DFT results

With MACE-MPA-0 (machine-learned potential), we obtain for ScGaO3 [Pnma, No. 62] an average volume per atom of 10.4 Å³ per atom.
Calculations on Ta3Nb4N7 [I4/mmm, No. 139] (I4/mmm-type order, 57% pairs of dissimilar atoms) with GGA-PBE yield an average volume per atom of 10.8 Å³ per atom.
With GGA-PBEsol, we obtain for CdNiTe2 [R-3m, No. 166] an average volume per atom of 22.2 Å³ per atom.
With PET-OMAD-S (machine-learned potential), we obtain for delafossite copper tantalum nitride [R-3m, No. 166] (uniaxial strain ε = -2% along [1-100]) an average volume per atom of 12.1 Å³ per atom. As measured, unstrained CuTaN2 (R-3m) has a volume of 12.38 Å³/atom (293 K, diffraction).
With GGA-PBE, we obtain for Tm3Ni13B2 [P6/mmm, No. 191] an average volume per atom of 12.5 Å³ per atom.
Calculations on ZrCo6Ge6 [P6/mmm, No. 191] (ε_biax = +3% in the (0001) plane) with r2SCAN+rVV10 yield an average volume per atom of 13.4 Å³ per atom. Experimentally, unstrained ZrCo6Ge6 (P6/mmm) has a volume of 13.32 Å³/atom (diffraction).
Calculations on ordered Ta0.5Nb0.5C [P4/mmm, No. 123] with revTPSS yield an average volume per atom of 11.1 Å³ per atom.
With PET-MAD-S 1.6+D3(BJ) (machine-learned potential), we obtain for 21R-silicon carbide an average volume per atom of 10.2 Å³ per atom. When SiC (P3m1) is measured, the volume is 10.33 Å³/atom (diffraction).
Calculations on ordered Zr0.4Ti0.6N [C2/m, No. 12] (ε_biax = +1.5% in the (001) plane) with LDA yield an average volume per atom of 10.3 Å³ per atom.
With PET-MAD-S 1.6 (machine-learned potential), we obtain for PdPtSbNa [P3m1] an average volume per atom of 20.6 Å³ per atom.
With PBE+D3(BJ), we obtain for AlB3N4 [Pmm2] (at 4 GPa) an average volume per atom of 9.4 Å³ per atom.
Calculations on MoSi4C5 [P3m1, No. 156] (uniaxial strain ε = +1.5% along [0001]) with GGA-PBEsol yield an average volume per atom of 10.9 Å³ per atom.
With GFN1-xTB (tight binding), we obtain for Ti3V2CN4 [R3m, No. 160] an average volume per atom of 8.6 Å³ per atom.
With GGA-PBEsol, we obtain for VRuNb2O8 [Immm, No. 71] (ε_biax = +2% in the (001) plane) (remark: doubtful) an average volume per atom of 11.2 Å³ per atom.
Calculations on ZnMnSeTe [R-3m, No. 166] (AFM stacking of FM (10-10) layers) with LDA yield an average volume per atom of 19.2 Å³ per atom.
With PET-MAD-S 1.6 (machine-learned potential), we obtain for Ga2Al2NP3 [P1, No. 1] an average volume per atom of 17.5 Å³ per atom.